Calculated properties

Task: estimate the rev-vdW-DF2 result for monoclinic NaTaI₆ [No. 12] (-2% (010) biaxial strain).
Answer: volume 37 Å³/atom

Q: What does rev-vdW-DF2 give for TiZr3S4Se4 [P3m1] (-0.5% uniaxial strain along [1-100])?
A: The volume is 23 Å³/atom.

Task: estimate the DFT (PBEsol) result for orthorhombic Ba₅ZnCd₅ [No. 38] (-1% (001) biaxial strain).
Answer: volume 33 Å³/atom

Q: What does r2SCAN meta-GGA give for CuGaBr4 [I-4]?
A: The volume is 30 Å³/atom.

Q: What does HSE06 hybrid DFT give for Pd5AuC2 [C2]?
A: The volume is 13 Å³/atom.

Experiment gives SiP2 (Pa-3) a volume of 15.36 Å³/atom (diffraction).
Task: estimate the rSCAN result for pyrite-type SiP2 [Pa-3].
Answer: volume 16 Å³/atom

Task: estimate the r2SCAN meta-GGA result for Be3CdHg3S7 [R3m] (-1% uniaxial strain along [0001]).
Answer: volume 21 Å³/atom

Q: What does HSE06 hybrid DFT give for MgCoNi2B [P4/mmm]?
A: The volume is 11 Å³/atom.